DFT results

PBE run on Ag1 Cs2 F6 K1 [Fm-3m] finished: atomic volume = 20.8 Å^3/atom [experiment: volume 19.31 Å³/atom (diffraction)]
r2SCAN run on Ir2 V1 [Pnma] finished: atomic volume = 13.8 Å^3/atom
r2SCAN run on Al1 B2 Be2 [R-3m] finished: shear elastic modulus = 59 GPa, E-modulus = 156 GPa
r2SCAN run on Fe2 Ni3 O12 Te2 [C2] finished: total magnetic moment per atom = 0.00 μ_B/atom
HSEsol run on Cl7 Ge1 Lu1 [R-3] finished: E_f = -1.67 eV/atom
r2SCAN run on hexagonal Laves phase GdOs2 finished: density = 16.45 g/cc, energy above the convex hull of competing phases = -174 meV atom⁻¹, cohesive energy of the solid = 7.00 eV/atom, DOS at the Fermi level = 0.88 per eV per atom
r2SCAN run on Ir3 Sc2 Si5 [Ibam] finished: atomic volume = 15.7 Å^3/atom
r2SCAN run on Cu1 La1 O1 S1 [P4/nmm] finished: E_f = -2.27 eV/atom